{"compound": "Sn2Al3CoY3", "space_group": "P-62m", "method": "HSE", "E_f [eV per atom]": -0.65}
{"compound": "TaLiN2", "space_group": "I-42d", "method": "r²SCAN", "crystallographic density D_x [g/cm3]": 6.830, "⟨d_NN⟩ [Å]": 1.996, "a-axis lattice constant [Å]": 4.793, "lattice parameter c [Å]": 9.138, "mean Li-site bond distance (CN = 4) [Å]": 2.155}
{"compound": "iron monoaluminide (FeAl)", "space_group": "Cmcm", "method": "WC", "near-Fermi-level density of states (DOS, window half-width ≈ 0.2 eV) [states/eV per atom]": 0.595, "Fermi-surface average of v_F [10⁵ m/s]": 3.412, "near-E_F spin polarization [%]": -32.27, "largest single-site spin moment (m_max) [μ_B]": 1.796, "experimental value": "FeAl (Pm-3m): ordered moment 0 μB (for Fe)"}
{"compound": "V6Mo3MnCr2", "space_group": "Cmmm", "method": "LDA", "near-Fermi-level density of states (DOS, window half-width ≈ 0.4 eV) [states/eV per atom]": 0.787}
{"compound": "ordered In0.5Al0.5P0.25As0.75", "space_group": "R3m", "system": "+1.12% shear strain between [1-100] and [11-20]", "method": "r²SCAN", "min. optical phonon freq. at Γ (imag. as negative) [1/cm]": 44.77}
{"compound": "AuAgIr2Lu4C2", "space_group": "I4/mmm", "system": "+2.25% shear strain between [100] and [001]", "method": "MVS", "near-Fermi-level density of states (DOS, window half-width ≈ 0.2 eV) [states/eV per atom]": 0.238}
{"compound": "CdRbSbBr3Cl3", "space_group": "P1", "system": "+1.6% uniaxial strain along [100], other dimensions held", "method": "r²SCAN", "computed direct gap E_g,dir [eV]": 3.476}
{"compound": "AgRbCsSb", "space_group": "Ama2", "system": "+3% biaxial strain in the (001) plane, other dimensions held", "method": "r²SCAN", "computed E_g [eV]": 1.36}
{"compound": "Au2YAs2", "space_group": "P-3m1", "method": "r²SCAN", "near-Fermi-level density of states (DOS, window half-width ≈ 0.2 eV) [states/eV per atom]": 0.285, "direction-averaged ω_p [eV]": 4.278, "ħω_p,ab [eV]": 3.769, "c-axis Drude plasma frequency [eV]": 5.148, "orientation-averaged ρλ product [10⁻¹⁶ Ω m²]": 20.83, "basal-plane resistivity scaling figure of merit (ρ_0λ) [10⁻¹⁶ Ω m²]": 25.77}
{"compound": "ordered Ga2Te1.5Se1.5", "space_group": "P1", "method": "LDA", "E_f [eV per atom]": -0.39}
{"compound": "TaAl2", "space_group": "P6/mmm", "system": "on the lattice of ZrAl2", "method": "GGA-PBEsol", "min. optical phonon freq. at Γ (imag. as negative) [1/cm]": -33.13}
{"compound": "Pd5Os", "space_group": "Cmmm", "method": "LDA", "near-Fermi-level density of states (DOS, window half-width ≈ 0.2 eV) [states/eV per atom]": 1.257}
{"compound": "K2TaBiO6", "space_group": "Fm-3m", "method": "GGA-PBEsol", "E_f [eV per atom]": -1.94}
{"compound": "Ga2AlAsBi2", "space_group": "P3m1", "method": "GGA-PBEsol", "incompressibility [GPa]": 48}
{"compound": "V5Si", "space_group": "Cmmm", "method": "PET-MAD-S 1.6 (machine-learned potential)", "atomic volume [Å³ per atom]": 13.2}
{"compound": "Hf3Nb5Ru4", "space_group": "I4/mmm", "system": "+2% uniaxial strain along [001], other dimensions held", "method": "SevenNet-l3i5 (machine-learned potential)", "min. optical phonon freq. at Γ (imag. as negative) [1/cm]": -52.40}
{"compound": "Ni2CuIn", "space_group": "P4/mmm", "method": "r²SCAN", "elastic Debye temperature θ_D [K]": 384.8}
{"compound": "Al2Ir", "space_group": "Fm-3m", "method": "LDA", "near-Fermi-level density of states (DOS, window half-width ≈ 0.2 eV) [states/eV per atom]": 0.416, "Fermi-surface average of v_F [10⁵ m/s]": 8.510}
{"compound": "ordered In0.5Ga0.5P", "space_group": "Cmmm", "method": "r²SCAN", "min. optical phonon freq. at Γ (imag. as negative) [1/cm]": 25.68, "average ε_∞": 8.972, "mean long-wavelength refractive index": 2.995}
{"compound": "SnCu3", "space_group": "P63/mmc", "system": "-1.5% biaxial strain in the (11-20) plane", "method": "LDA", "remark": "doubtful", "strain energy E_s [meV/atom]": 2.920}
{"compound": "Cd3Pt2Sr", "space_group": "P6/mmm", "method": "r²SCAN", "remark": "without LO-TO splitting", "highest optical phonon frequency at Γ [1/cm]": 199}
{"compound": "Hg6MgTe7", "space_group": "R3m", "method": "r²SCAN", "remark": "without LO-TO splitting", "highest optical phonon frequency at Γ [1/cm]": 255}
{"compound": "Sc3La", "space_group": "Cmmm", "method": "r²SCAN", "remark": "without LO-TO splitting", "highest optical phonon frequency at Γ [1/cm]": 194}
{"compound": "Al2ZnY3", "space_group": "P4/mmm", "method": "LDA", "computed E_g [eV]": 0.00}